First-principles data

At the r2SCAN meta-GGA level, a (010)-oriented triclinic intermetallic Ti<sub>4</sub>Ir<sub>3</sub> surface (No. 2) shows an E<sub>vac</sub> − E<sub>F</sub> of 4.1 eV. At the phonons at Γ and the response to a field (r2SCAN) level, rhombohedral ordered SrSe<sub>0.5</sub>S<sub>0.5</sub> (No. 166) shows a static dielectric constant ε<sub>s</sub> (AMSET input) of 10.5 and an effective polar optical phonon energy of 30 meV. At the HSE06 hybrid DFT level, CuSc2Se4 (Fd-3m) shows a calculated electronic band gap of 0.0 eV. According to r2SCAN meta-GGA, rhombohedral Al1 C1 O1 Sc1 (No. 166) (temperature: 300) has a c-axis phonon thermal conductivity κ<sub>ph</sub> at room temperature (Boltzmann transport equation, r²SCAN meta-GGA) of 17.07 W m-1 K-1. According to r2SCAN+rVV10, hexagonal Ba3 Ca3 N2 Sb2 (No. 194) has a K<sub>0</sub> of 48 GPa. At the r2SCAN meta-GGA level, Ti5Ru3 (P4/mmm) shows a K<sub>0</sub> of 189 GPa. According to Boltzmann equation in r2SCAN+U, GeV3O9 (P4/ncc) (temperature: 300) has a mean fractional linewidth ⟨Γ/ω⟩ at room temperature from the r2SCAN+U phonon Boltzmann equation of 5.82 % and a κ<sub>C</sub>/(κ<sub>P</sub> + κ<sub>C</sub>) at room temperature (r2SCAN+U phonon BTE) of 33.76 %. At the HSE06 hybrid DFT level, double perovskite La<sub>2</sub>ZnTiO<sub>6</sub> shows an atomic volume of 12 Å³/atom. Experiment gives it a volume of 12.33 Å³/atom (diffraction). According to r2SCAN+U, monoclinic manganese oxide (Mn<sub>5</sub>O<sub>8</sub>) (No. 12) has a formation energy from the elements of -2.0 eV/atom. At the r2SCAN, with independent particles level, MnP-type WP (No. 62) shows a k (film, λ = 365 nm) of 2.35 and a film refractive index at 365 nm of 3.12. According to r2SCAN meta-GGA, monoclinic K1 Nb1 O8 P2 (No. 14) has a high-frequency dielectric constant ε<sub>∞</sub> of 2.72, a lowest zone-center optical phonon frequency of 37 cm⁻¹ and a top of the phonon spectrum at Γ with the LO–TO correction applied of 1316 cm⁻¹. At the HSE06 hybrid DFT level, monoclinic copper cadmium aluminum telluride (CuCdAlTe<sub>3</sub>) (No. 8) shows a calculated smallest direct band-gap energy E<sub>g</sub>,dir of 1.52 eV. According to r2SCAN+U, monoclinic sodium copper fluoride (Na<sub>2</sub>CuF<sub>4</sub>) (No. 14) (remark: without scattering by spins) has an a-axis lattice thermal conductivity κ<sub>lat</sub> at room temperature (r2SCAN+U, phonon BTE) of 2.65 W m-1 K-1, a b-axis κ<sub>L</sub> at room temperature from the phonon BTE with r2SCAN+U of 2.12 W m-1 K-1, a κ<sub>ph</sub> ∥ c (300 K, BTE, r2SCAN with Hubbard U) of 2.15 W m-1 K-1, a largest eigenvalue of κ<sub>lat</sub> (r2SCAN+U, phonon BTE, T = 300 K) of 3.08 W m-1 K-1 and an average κ<sub>L</sub> at room temperature without isotope scattering (r2SCAN+U, phonon BTE) of 2.32 W m-1 K-1. At the Boltzmann equation in r2SCAN level, tetragonal silver gallium telluride (AgGaTe<sub>2</sub>) (No. 122) shows a relative coherence contribution to the lattice thermal conductivity at room temperature (BTE, r2SCAN) of 5.01 %, a lattice thermal conductivity anisotropy ratio κ<sub>max</sub>/κ<sub>min</sub> at room temperature (BTE, r2SCAN) of 1.02, a κ<sub>lat</sub> along the lowest-conductivity axis (T = 300 K, BTE, r²SCAN) of 1.69 W m-1 K-1, an average phonon linewidth-to-frequency ratio at room temperature from the Boltzmann transport equation with r2SCAN of 3.10 % and a κ<sub>l</sub>,avg at room temperature (r²SCAN) of 1.7 W m-1 K-1. In the lab, it shows a thermal conductivity of 1 W/(m K) (chalcopyrite, 300 K). At the r2SCAN meta-GGA level, orthorhombic intermetallic AcMg<sub>2</sub>Cu (No. 63) shows a density of 5.61 g/cm3, a signed distance to the hull of all other phases (positive above) of 1 meV/atom, an E<sub>coh</sub> per atom of 2.85 eV/atom and a DOS at the Fermi level of 0.54 per eV per atom. According to r2SCAN+rVV10, orthorhombic As1 Co1 S1 (No. 29) has a K<sub>0</sub> of 149 GPa.